In experiments on PbSnO3 (phase not stated) at ambient pressure, the density is 8.1 g/cm³.
Task: estimate the r2SCAN result for cubic perovskite PbSnO3 in Pm-3m (at 4 GPa).
Answer: lattice constant a 4.051 angstrom, ρ 9.340 g/cm3, ⟨d_NN⟩ 2.193 angstrom and mean distance between the lead site and the 12 closest atoms 2.864 angstrom

In the lab, NaPt2 (Fd-3m) shows a volume of 17.45 Å³/atom (diffraction).
Task: estimate the r2SCAN result for C15 NaPt2 in Fd-3m.
Answer: volume 17.7 Å³/atom

When unstrained AuCuSn2 (P-3m1) is measured, a = 4.26, c = 5.269 Å (single crystal, X-ray diffraction).
Task: estimate the PBEsol result for AuCuSn₂ intermetallic in P3̄m1 (+1.2% uniaxial strain parallel to [0001]).
Answer: lattice constant a 4.214 angstrom, c 5.300 angstrom, ρ 10.14 g/cm3, ⟨d_NN⟩ 2.683 angstrom, minimum first-shell distance around Cu 2.650 angstrom and distance from copper to the furthest atom in its first coordination sphere 2.717 angstrom

Task: estimate the PET-OMAD-S (machine-learned potential) result for Cu₂Ga₂SSe₃ in C2.
Answer: compression modulus 71 GPa

Task: estimate the PBE+D3(BJ) result for BiSbSeTe2 in C2/m (+1.5% biaxial strain in the (100) plane).
Answer: E_strained − E_unstrained 2.882 meV atom⁻¹ and average in-plane stress (tensile positive) 1.061 GPa

In experiments on CO2 (Pa-3), the volume is 14.82 Å³/atom (150 K, diffraction).
Q: What does PET-OMat-S (machine-learned potential) give for alpha-cristobalite-like CO2 in P41212?
A: The volume is 7.8 Å³/atom.

In experiments on MgSiAs2 (I-42d), a = 5.908, c = 10.6 Å.
Task: estimate the PBEsol result for chalcopyrite MgSiAs₂.
Answer: ρ 3.603 g/cm3, ⟨d_NN⟩ 2.421 angstrom, lattice constant a 5.932 angstrom, c 10.59 angstrom and mean distance between the arsenic site and the 2 closest atoms 2.356 angstrom

Q: What does revPBE+D3(BJ) give for Si5GeN8 in Cc (-1.6% uniaxial strain along [100]) (remark: doubtful)?
A: The reciprocal of the direction-averaged inverse hole effective mass is 1.447 m_e.

Q: What does PBE give for the aluminum hafnium niobium oxide AlHf₂NbO₈ in Cmm2 (remark: doubtful)?
A: The CBM effective mass is 1.12 m_e.

Q: What does LDA give for BiSb₃SeTe₅ in R3m ([100]–[010] shear strain: +1.5%) (remark: doubtful: the gap is so narrow that the bands may be crossed or inverted)?
A: The calculated bandgap energy is 0.05 eV.

Q: What does PBEsol give for ZrSi₃CGe₃ in Pmm2?
A: The density of states N(E) averaged over approximately E_F ± 0.2 eV is 0.171 states/eV per atom.

Q: What does PBE+U give for a two-dimensional crystal of Cr₃CoS₄Br₄ (uniaxial Δa/a_0 = +2.4%, with a the shortest lattice vector)?
A: The net magnetization is 0.92 Bohr magnetons per atom.

Task: estimate the PBE+U result for TiSi2O6 in C222.
Answer: volume 16.1 Å³/atom

Task: estimate the PBEsol result for a two-dimensional crystal of tin selenide SnSe (strained -1% along both in-plane axes).
Answer: ⟨d_NN⟩ 2.690 angstrom, thickness between the outermost atoms 2.733 angstrom, minimum first-shell distance around Sn 2.690 angstrom and distance from tin to the furthest atom in its first coordination sphere 2.969 angstrom

Q: What does PBEsol give for SnGe in F-43m?
A: The polycrystalline shear modulus in the Voigt-Reuss-Hill approximation is 30.75 GPa, the polycrystalline Young's modulus (Hill) is 77.16 GPa, the C11 is 81.75 GPa, the C12 is 37.66 GPa and the C44 is 38.45 GPa.

Task: estimate the PBEsol result for In₂PAs in P4̄m2 ([110]–[001] shear strain: +1.2%).
Answer: ⟨d_NN⟩ 2.569 angstrom, minimum first-shell distance around In 2.555 angstrom and distance from indium to the furthest atom in its first coordination sphere 2.618 angstrom